Computed values

Calculations on Al3Ga2PAs4 (Imm2) with PBEsol+D3 yield an atomic volume of 22 A^3/atom.

With evGW@r2SCAN, we obtain for monoclinic ordered Hg₀.₅Zn₀.₅Se (Cm) (under 2 GPa) a computed E_g of 1.0 eV.

Calculations on Zr2Sn (I4/mcm) with DFT (r2SCAN) yield a lowest optical phonon frequency at Γ (imaginary shown as negative) of 70.34 1/cm.

Calculations on cotunnite-type MgH₂ with DFT (r2SCAN) yield a ρ of 1.804 g/cc, an average nearest-neighbour interatomic distance of 1.978 Å, an a-axis lattice constant of 5.225 Å, a lattice constant b of 3.108 Å, a unit-cell parameter c of 5.967 Å and a Mg-site bond length averaged over the 9 nearest neighbours of 2.117 Å. Measurements on MgH2 (P42/mnm) find a density of 1.45 g/cm³.

Calculations on monoclinic Bi₂Ba₂O₂Se₃ (C2/m) with DFT (LDA) yield a formation energy per atom of -1.7 eV per atom.

Calculations on orthorhombic CuNiZn (Imma) with r2SCAN+rVV10 yield a computed E_g of 0.0 eV.

With DFT-PBEsol, we obtain for trigonal K₃ClBr₂ (P3̄m1) (remark: without LO-TO splitting) a top zone-centre optical mode of 164 1/cm.

Calculations on BaRh2Si (R-3m) with DFT (r2SCAN) yield a ρ of 7.217 g/cc, an average nearest-neighbour interatomic distance of 2.668 Å, an a-axis lattice constant of 4.121 Å and a Rh-site bond length averaged over the 6 nearest neighbours of 2.558 Å.

Calculations on Y3Al (Pm-3m) with WC yield a density of states N(E) averaged over approximately E_F ± 0.2 eV of 1.192 states/eV per atom and an average Fermi velocity of 3.028 10⁵ m/s.

Calculations on trigonal IrRuSrS₆ (P312) with DFT-PBEsol (remark: without LO-TO splitting) yield a top zone-centre optical mode of 358 1/cm.

With DFT (r2SCAN), we obtain for In4SnO8 (C2/m) an electron band mass of 0.23 m0.

With DFT (r2SCAN), we obtain for orthorhombic Ga₂Ag₃Ca (Cmmm) (under biaxial strain of +2% in the (001) plane) (remark: doubtful) a lowest optical phonon frequency at Γ (imaginary shown as negative) of 51.66 1/cm.

Calculations on orthorhombic ordered Cs₀.₄K₀.₆Cl₀.₂I₀.₈ (Immm) with SCAN+rVV10 (remark: doubtful: it includes the strain energy of another functional's geometry) yield a formation energy per atom of -1.9 eV per atom.

With hybrid DFT (HSE06), we obtain for AgSn2 (Pnnm) (remark: doubtful: it includes the strain energy of another functional's geometry) a formation energy per atom of 0.2 eV per atom.

With RS-DDH, we obtain for triclinic ordered MgSb₀.₂₅As₁.₇₅ (P1) a computed E_g of 1.5 eV.

Calculations on tetragonal Sn₄AuCo (P4/mmm) with MACE-MPA-0 (machine-learned potential) yield a polycrystalline shear modulus in the Voigt-Reuss-Hill approximation of 22.19 GPa, a modulus of elasticity (Hill average) of 60.78 GPa, a c11 of 107.7 GPa, a c12 of 63.00 GPa, a c13 of 56.96 GPa and a c33 of 131.7 GPa.

With DFT (r2SCAN), we obtain for trigonal AlCo₂Si₂ (P3̄m1) an atomic volume of 12 A^3/atom.

Calculations on orthorhombic ordered Sn₀.₂₅Si₀.₇₅ (Cmcm) (-3% equibiaxial strain in (001), other strain components zero) with DFT (r2SCAN) yield an average nearest-neighbour interatomic distance of 2.393 Å, a smallest first-neighbour distance of tin of 2.467 Å and a maximum distance from Sn to its first-shell neighbors of 2.629 Å.

With DFT (r2SCAN), we obtain for trigonal MgRaPH (P3m1) (+1% equibiaxial strain in (0001), other strain components zero) a static dielectric constant ε_0 of 15.

Calculations on SrYPt2Zn (F222) with PET-MAD-S 1.6 (machine-learned potential) yield an atomic volume of 23 A^3/atom.

With DFT-PBEsol, we obtain for vacancy-ordered double perovskite Cs2PtCl6 (Fm-3m) an a-axis lattice constant of 10.18 Å, a ρ of 4.240 g/cc, an average nearest-neighbour interatomic distance of 2.609 Å, a smallest first-neighbour distance of platinum of 2.324 Å and a maximum distance from Pt to its first-shell neighbors of 2.324 Å. When it is measured, a = 10.19 Å (powder) and the density is 4.197 g/cm³.

Calculations on rhombohedral C (R3̄m) (sheared by +1.2% between the [11̄00] and [0001] axes) with rVV10 (remark: doubtful: the k-mesh, or the interpolation on it, may be too coarse; without LO-TO splitting) yield a top zone-centre optical mode of 1564 1/cm. Experimentally, unstrained C (diamond, Fd-3m) has a highest zone-centre phonon of 1332 cm⁻¹ (single crystal, T2g, Raman).

Calculations on rhombohedral B₂PSb (R3m) (+1% [112̄0] uniaxial strain) with DFT (r2SCAN) (remark: without LO-TO splitting) yield a top zone-centre optical mode of 780 1/cm.

With hybrid DFT (HSE06), we obtain for tetragonal AuRu (P4/nmm) a computed E_g of 0.0 eV.